- La2ZnTiO6 (#14): DFT-r2SCAN static k value 38.7; vs experiment: static permittivity = 33.97 (polycrystal, microwave parallel-plate resonator)
- LuBi3O6 (#148): DFT-HSE06 static k value 32.1
- GaSiO3 (I41/a): DFT-r2SCAN static k value 6.4
- GdScO3 (#62): r2SCAN, with HSE06's ε∞ static k value 25.8; vs experiment: static permittivity = 23.8 (capacitance at room temperature)
- PbB4O7 (#31): DFT-r2SCAN static k value 16.1
- Sr2ScSbO6 (#14): DFT-HSE06 static k value 19.6; vs experiment: Sr2ScSbO6 (tetragonal): static permittivity = 12.5 (at 1 MHz)
- wolframite-type GaTaO4 (P2/c): DFT-HSE06 static k value 21.1
- Y3BiO6 (R-3): DFT-r2SCAN static k value 26.1
- zircon-type ScVO4 (I41/amd): DFT-r2SCAN static k value 17.6
- Ag2MgGeSe4 (#82): r2SCAN+rVV10 static k value 9.7
- Ti3GeO8 (C222): DFT-r2SCAN static k value 27.6
- Lu2Te4O11 (C2/c): DFT-HSE06 static k value 22.3
- Gd2Mo3O12 (#15): r2SCAN, with HSE06's ε∞ static k value 12.0; vs experiment: Gd2Mo3O12 (Pba2): static permittivity = 9.5 (298 K, constant strain (clamped), at 1 kHz)
- tetragonal zircon BiVO4 (#141): r2SCANh static k value 60.1; vs experiment: BiVO4 (C2/c): static permittivity = 68 (ceramic, microwave frequency)
- CaV2O6 (#12): DFT-r2SCAN static k value 11.3; vs experiment: static permittivity = 10.2 (monoclinic, ceramic, microwave frequency, 95.5% dense)
- Sr2LaBiO6 (#14): DFT-r2SCAN static k value 21.1
- CaY2O4 (Pnma): DFT-r2SCAN static k value 23.0
- thortveitite-type Cd2V2O7: DFT-HSE06 static k value 12.4
- BaZnO2 (#63): DFT-r2SCAN static k value 17.1
- Zn2GeO4 (P4122): DFT-HSE06 static k value 10.9; vs experiment: Zn2GeO4 (R-3): static permittivity = 7.02 (polycrystal, infrared dispersion analysis)
- NdHfSbO6 (#149): DFT-r2SCAN static k value 15.9
- Zr3GeO8 (#121): DFT-HSE06 static k value 22.8
- Ba3CrO6 (Cmc21): DFT-r2SCAN static k value 11.2
- AsSe2 (C2): r2SCAN+D4 static k value 12.6
- CaTe2O5 (#14): DFT-r2SCAN static k value 12.6; vs experiment: CaTe2O5 (phase not stated): static permittivity = 19.3 (ceramic, at 10 GHz)
- Ba2LaSbO6 (#148): DFT-HSE06 static k value 24.0; vs experiment: static permittivity = 15.8 (polycrystal, resonant modes of a filled microwave cavity)
- RbY(SeO4)2 (#82): DFT-r2SCAN static k value 15.4
- Bi4Ta2O11 (P-1): DFT-HSE06 static k value 63.3
- scheelite GdNbO4: r2SCAN, with HSE06's ε∞ static k value 18.0
- Gd2Si2O7 (#2): r2SCAN, with HSE06's ε∞ static k value 13.4
- scheelite LaNbO4: DFT-r2SCAN static k value 16.8; vs experiment: LaNbO4 (C2/c): static permittivity = 19.3 (ceramic, at microwave frequency)
- Cs2Te4O9 (#122): DFT-r2SCAN static k value 31.5